At the mBEEF level, Pt_Ir (5-fold site) in SnIr2LaGe [Cmme] (1 in 12) shows a mean density of states in a window of roughly ±0.4 eV centred on E_F of 0.512 states/eV per atom.
According to r²SCAN, GaZnAuTi [Pmmm] has a mean density of states in a window of roughly ±0.4 eV centred on E_F of 0.549 states/eV per atom.
At the AM05 level, V5S8 [C2/m] shows a mean density of states in a window of roughly ±0.4 eV centred on E_F of 0.819 states/eV per atom, a spin polarization P close to the Fermi level of 17.36 % and a maximum spin magnetic moment on a single atom of 1.725 Bohr magnetons. Experiment gives it an ordered moment of 1.5 μB (for V, neutron diffraction).
According to GAM, YScGa [P4/nmm] has a mean density of states in a window of roughly ±0.4 eV centred on E_F of 1.340 states/eV per atom.
According to mBEEF, RhIrRuZr [Pmmm] has a mean density of states in a window of roughly ±0.4 eV centred on E_F of 0.940 states/eV per atom.
According to PBEsol, neutral V_Co (next to 8 Co and 4 Nb) in Co9NbTaTi [P4mm] (48-atom cell) has a mean density of states in a window of roughly ±0.4 eV centred on E_F of 1.232 states/eV per atom.
At the r²SCAN level, Ga3Cu8Ca3 [P-1] shows a mean density of states in a window of roughly ±0.4 eV centred on E_F of 0.397 states/eV per atom.
According to HSE06, PbMgCs2As2 [P-4m2] has a mean density of states in a window of roughly ±0.4 eV centred on E_F of 0.161 states/eV per atom.
At the PBEsol level, neutral V_Ti (8-fold site) in Mo2Ti3Si3 [Amm2] (32-atom cell) shows a mean density of states in a window of roughly ±0.4 eV centred on E_F of 0.783 states/eV per atom.
According to LDA, As_Si (next to 1 C) in Si3C [P-3m1] (4.17% As) has a mean density of states in a window of roughly ±0.4 eV centred on E_F of 0.233 states/eV per atom.
At the r²SCAN level, a neutral Ge-on-Ir antisite (site 2 of 3) in La2FeIr4Ge3 [P-4m2] (30-atom cell) (remark: not the ground state) shows a mean density of states in a window of roughly ±0.4 eV centred on E_F of 0.609 states/eV per atom, a spin polarization P close to the Fermi level of -19.47 %, a net μ_spin per cell of 8.446 Bohr magnetons and a maximum spin magnetic moment on a single atom of 3.024 Bohr magnetons.
According to OFR2, PtZrSe2Te2 [P3m1] has a mean density of states in a window of roughly ±0.4 eV centred on E_F of 0.329 states/eV per atom.